Calculated properties

DFT-HSE06 gives hexagonal Ho$_{2}$Ac(OH)$_{9}$ (space group P6$_{3}$/m) a volume per atom of 9.4 Å³/atom.

r²SCAN+rVV10 gives Bi31TcAs16S31Cl (space group Pm) a volume per atom of 25.6 Å³/atom.

r²SCAN+rVV10 predicts that trigonal CrS$_{2}$ (space group P-3m1) has a volume per atom of 17.2 Å³/atom.

DFT-r2SCAN predicts that rhombohedral In$_{3}$Zr$_{8}$N$_{9}$ (space group R-3m) has a volume per atom of 14.4 Å³/atom.

DFT-r2SCAN predicts that tetragonal Ni$_{5}$Pd$_{3}$ (space group P4/mmm) has a volume per atom of 12.3 Å³/atom.

DFT-r2SCAN predicts that CuOsO4 (space group P2/c) has a volume per atom of 10.5 Å³/atom.

r²SCAN+rVV10 predicts that monoclinic CsSc$_{9}$Te$_{12}$ (space group Cm) has a volume per atom of 32.8 Å³/atom.

DFT-r2SCAN predicts that TiMoTc2 (space group Fm-3m) has a volume per atom of 14.8 Å³/atom.

DFT-r2SCAN predicts that Y4CoIr3Al4 (space group Pm) has a volume per atom of 18.9 Å³/atom.

DFT-r2SCAN predicts that triclinic SrLa$_{12}$Sn$_{2}$TcO$_{24}$ (space group P1) has a volume per atom of 17.4 Å³/atom.

DFT-r2SCAN gives Li2SrLaMgScN4 (space group P21) a volume per atom of 14.4 Å³/atom.

DFT-HSE06 predicts that trigonal CaMg$_{2}$N$_{2}$ (space group P-3m1) has a volume per atom of 13.0 Å³/atom.

DFT-r2SCAN predicts that Ti3O (space group P6222) has a volume per atom of 13.6 Å³/atom. Experiment gives Ti3O (P-31c) a volume of 13.72 Å³/atom (diffraction).

r²SCAN+U gives MnAlTi5TaO16 (space group Cmm2) a volume per atom of 10.3 Å³/atom.

DFT-r2SCAN predicts that triclinic HgSi$_{7}$(P$_{2}$O$_{7}$)$_{8}$ (space group P-1) (nonmagnetic calculation) has a volume per atom of 11.7 Å³/atom.

DFT-r2SCAN predicts that trigonal Ba$_{8}$Ta$_{14}$WTcO$_{48}$ (space group P312) has a volume per atom of 15.6 Å³/atom.

DFT-r2SCAN predicts that hexagonal Cu$_{3}$Ga (space group P6$_{3}$/mmc) has a volume per atom of 12.1 Å³/atom.

DFT-r2SCAN gives YZrSb (space group I4/mmm) a volume per atom of 25.4 Å³/atom.

DFT-r2SCAN gives monoclinic BiFeCl$_{4}$ (space group C2/m) a volume per atom of 27.8 Å³/atom.

DFT-r2SCAN gives orthorhombic LuGa$_{2}$ (space group Imma) a volume per atom of 18.9 Å³/atom.

DFT-HSE06 gives Sr3CdSn12O16 (space group P3) a volume per atom of 18.9 Å³/atom.

DFT-r2SCAN predicts that tetragonal Ti$_{4}$VC$_{4}$N (space group I4/m) has a volume per atom of 9.8 Å³/atom.

r²SCAN+U+rVV10 gives rhombohedral KCoO$_{2}$ (space group R-3m) a volume per atom of 10.9 Å³/atom. Experimentally, KCoO2 (P4/nmm) has a volume of 14.36 Å³/atom (diffraction).

HSEsol predicts that PbHfS3 (space group Pnma) has a volume per atom of 22.4 Å³/atom. When it is measured, the volume is 23.40 Å³/atom (diffraction).

DFT-HSE06 predicts that triclinic AuIn$_{7}$Ga$_{24}$O$_{48}$ (space group P1) has a volume per atom of 11.4 Å³/atom.

DFT-r2SCAN gives orthorhombic Al$_{2}$GeO$_{5}$ (space group Pnma) a volume per atom of 11.0 Å³/atom.

r²SCAN+U predicts that orthorhombic Ba$_{2}$ZnNiO$_{5}$ (space group Amm2) has a volume per atom of 14.6 Å³/atom.

DFT-r2SCAN predicts that monoclinic Y$_{2}$HfO$_{5}$ (space group C2/c) has a volume per atom of 13.6 Å³/atom.

DFT-r2SCAN predicts that BaBi4Ti4O15 (space group Cm) has a volume per atom of 13.2 Å³/atom.

DFT-r2SCAN gives Be2SiS2Br4 (space group Ibam) a volume per atom of 28.0 Å³/atom.

r²SCAN+rVV10 predicts that triclinic K$_{8}$Sr$_{9}$Sn$_{7}$HCl$_{38}$F (space group P1) has a volume per atom of 26.4 Å³/atom.

DFT-r2SCAN predicts that tetragonal Na$_{2}$ZnP$_{2}$O$_{7}$ (space group P4$_{2}$/mnm) has a volume per atom of 12.7 Å³/atom. In the lab, it shows a volume of 12.65 Å³/atom (diffraction).